Compound & Symmetry & System & Theory & Remark & Result & experiment \\
\hline
defect chalcopyrite CdIn2Se4 & - & - & PET-OMat-S (machine-learned potential) & - & average κL at 300 K 3.797 W/m·K; lattice thermal conductivity perpendicular to the c axis at 300 K 3.476 W/m·K; c-axis lattice thermal conductivity at 300 K 4.438 W/m·K; average lattice thermal conductivity of the isotopically pure crystal at 300 K 3.850 W/m·K & - \\
orthorhombic K2AgP (potassium silver phosphide) & Cmcm & - & DFT-PBEsol & - & bulk modulus B0 25 GPa & - \\
tetragonal Ta2TiC3 (tantalum titanium carbide) & I4/mmm & - & DFT (r2SCAN) & - & out-of-plane (c-axis) ρλ product 8.533 10⁻¹⁶ Ω m² & - \\
tetragonal AlB2N2P & I-4m2 & - & DFT-PBEsol & doubtful & static dielectric constant 11.4 & - \\
C54-Si2Ti & - & at 8 GPa & DFT-PBEsol & without LO-TO splitting & maximum zone-center phonon frequency (no LO-TO splitting) 474 cm⁻¹ & - \\
inverse perovskite CInSc3 & - & - & PET-OMat-S (machine-learned potential) & without LO-TO splitting & maximum zone-center phonon frequency (no LO-TO splitting) 429 cm⁻¹ & - \\
LiAg2Al & Fm-3m & - & PET-OMAD-S (machine-learned potential) & - & bulk modulus B0 80 GPa & - \\
FeAg & P4/mmm & - & DFT-PBE & doubtful: it includes the strain energy of another functional's geometry & ΔE_mix vs. Fm-3m Ag and Fm-3m Fe 270.9 meV/atom & - \\
hexagonal NbMoN2 (niobium molybdenum nitride) & P63/mmc & - & PET-OMat-S (machine-learned potential) & - & bulk modulus B0 332 GPa & - \\
zinc blende InSb & - & - & DFT-PBEsol & - & average volume per atom 34.7 A^3/atom & volume 33.85 Å³/atom (diffraction) \\
zinc blende InP & - & ε = +3% along [001], all other strain components zero & CHGNet 0.3.0 (machine-learned potential) & - & strain-induced change in total energy 4.247 meV/atom; σ_uniaxial (tensile > 0) 1.692 GPa & - \\
rock salt NTi & Fm-3m & at 1.5 GPa & PW91 & - & average volume per atom 9.5 A^3/atom & NTi (Fm-3m) at ambient pressure: volume 9.49 Å³/atom (diffraction) \\
B2 MoTa & - & - & DFT (LDA) & - & average volume per atom 15.9 A^3/atom & - \\
cubic intermetallic NbRu2Ti & Fm-3m & - & DFT-PBEsol & - & Poisson's ratio from the Hill-averaged bulk and shear moduli 0.363; aggregate compressional wave velocity VP 5.984 km s⁻¹; polycrystalline shear wave velocity 2.772 km s⁻¹; Debye temperature derived from elastic moduli 378.7 K & - \\
Ni4GeSi3 & R3 & - & DFT (LDA) & - & E_form -0.41 eV atom⁻¹ & - \\
tetragonal ordered AlP0.5As0.5 & P-4m2 & +2% biaxial strain parallel to (001) & DFT-PBEsol & - & bulk modulus B0 73 GPa & - \\